Calculated properties

## Ag$_2$ZnSnS$_2$Te$_2$ in Fmm2
PET-OMAD-S (machine-learned potential) results
Voigt–Reuss–Hill shear modulus: 13.75 GPa
VRH Young's modulus: 37.90 GPa
Hill-averaged Poisson ratio: 0.378
longitudinal sound velocity v$_l$ (polycrystalline): 3.523 km/s
polycrystalline shear wave velocity: 1.561 km/s
θ$_D$^el: 176.0 K

## TiAg$_5$ in P$\bar{6}$2m
PET-OMAD-S (machine-learned potential) results
heat of formation: 0.03 eV atom⁻¹

## BiSc$_3$S$_2$Te$_4$ in R3m
r2SCAN+D3(BJ)-ATM+SOC results
remark: doubtful: it includes the strain energy of another functional's geometry
heat of formation: -1.23 eV atom⁻¹

## MgCd$_4$S$_2$Se$_3$ in R3m
DD-r2SCANH results
computed direct gap E$_g$,dir: 2.229 eV

## diamond (C), (110) plane strained biaxially by -1.2%
SCC-DFTB (tight binding) results
atomic volume: 5.5 Å^3/atom
measured: unstrained C (Fd-3m): volume 5.67 Å³/atom (323 K, diffraction)

## HfTiPtS$_6$ in P3m1
DFT-LDA results
remark: doubtful: the gap is so narrow that the bands may be inverted
electron effective mass: 0.84 mₑ

## Al4AsS3 in I4/mmm
DFT-LDA results
density of states within about 0.4 eV of the Fermi energy: 0.306 states/eV per atom

## In3AlP3As in Cm
DFT (PBEsol) results
softest optical mode frequency at q = 0 (negative if unstable): 47.64 1/cm

## BaMgO$_2$ in P3$_1$21
r2SCAN meta-GGA results
lattice constant a: 5.902 Å
c-axis length: 6.752 Å
mass per unit volume: 4.736 g/cm3
mean nearest-neighbour (NN) spacing: 2.132 Å

## Ca$_3$As$_2$P in P$\bar{6}$2m, +0.75% uniaxial deformation along [0001]
EV93 results
remark: doubtful: the gap is so narrow that the bands may be crossed or inverted
computed band gap E$_g$: 0.13 eV

## Hf2InN in P63/mmc, +3% biaxial strain in the (11-20) plane, other dimensions held
optB88-vdW results
density of states within about 0.2 eV of the Fermi energy: 0.385 states/eV per atom

## Y$_2$Ga$_2$AlN$_5$ in R3m
DFT (PBEsol) results
atomic volume: 13.7 Å^3/atom